HSE06 gives AlSiO$_{3}$ in P$\bar{3}$1m a calculated bandgap energy of 6.82 eV.
HSE06 gives Ta$_{2}$Hg$_{2}$O$_{7}$ pyrochlore a calculated bandgap energy of 2.13 eV. In experiments on it, the band gap is 1.8 eV.
r2SCANh gives HgW2Se2S2 in P-3m1 a calculated bandgap energy of 1.01 eV.
HSE06 predicts that H$_{8}$Si$_{9}$C$_{4}$O$_{15}$F$_{6}$ in P1 has a calculated bandgap energy of 5.56 eV.
HSE06 predicts that Sc$_{2}$GdK$_{3}$O$_{6}$ in C2/m has a calculated bandgap energy of 5.16 eV.
HSE06 gives Hf$_{2}$Lu$_{2}$O$_{7}$ in C2/m a calculated bandgap energy of 5.76 eV.
r²SCAN gives Pb$_{2}$CaSrO$_{6}$ in R3 a calculated bandgap energy of 1.88 eV.
HSE06 predicts that SrBa$_{2}$B$_{2}$N$_{4}$ in Fd$\bar{3}$m has a calculated bandgap energy of 3.06 eV.
r²SCAN gives ZrOs$_{2}$Si in Fm$\bar{3}$m a calculated bandgap energy of 0.66 eV.
GW (G0W0 from r2SCAN) gives SiC in Pnnm a calculated bandgap energy of 3.61 eV. Measurements on SiC (4H, P63mc) find a band gap of 3.23 eV (300 K).
HSE06 gives Be$_{4}$OsGe in F$\bar{4}$3m a calculated bandgap energy of 0.00 eV.
HSE06 gives CuLiP$_{2}$N$_{4}$ in P222$_{1}$ a calculated bandgap energy of 3.33 eV.
HSE06 predicts that Ga$_{4}$Mg$_{3}$O$_{9}$ in C2/m has a calculated bandgap energy of 3.96 eV.
HSE06 gives CsSbSe$_{2}$ in C2/c a calculated bandgap energy of 2.30 eV.
HSEsol predicts that Sc23RhTe12S24 in Pmm2 has a calculated bandgap energy of 1.50 eV.
r²SCAN predicts that Ti$_{13}$Sc$_{8}$C$_{19}$ in P3 has a calculated bandgap energy of 0.00 eV.
r2SCAN+rVV10 gives In$_{9}$Mg in P$\bar{6}$m2 a calculated bandgap energy of 0.00 eV.
HSE06 gives Zn$_{3}$N$_{2}$ in P$\bar{3}$m1 a calculated bandgap energy of 0.30 eV. When Zn3N2 (cubic anti-bixbyite, Ia-3) is measured, the optical gap is 1.32 eV (film, optical transmittance and reflectance).
HSE06 gives V$_{2}$Co$_{2}$O$_{7}$ in P2$_{1}$/c a calculated bandgap energy of 3.26 eV.
optB88-vdW gives Ni$_{2}$TaTe$_{2}$ in Pnma a calculated bandgap energy of 0.00 eV.
r²SCAN predicts that Ni$_{3}$Pr$_{3}$Sb$_{4}$ in I$\bar{4}$3d (remark: 4f levels left out) has a calculated bandgap energy of 0.00 eV.
r²SCAN predicts that Pt$_{2}$Nb in Immm has a calculated bandgap energy of 0.00 eV.
HSE06 gives NiAs-type MgS in P6$_{3}$/mmc a calculated bandgap energy of 4.46 eV.
r2SCAN+rVV10 predicts that La$_{3}$SrSi$_{4}$ in Imm2 has a calculated bandgap energy of 0.00 eV.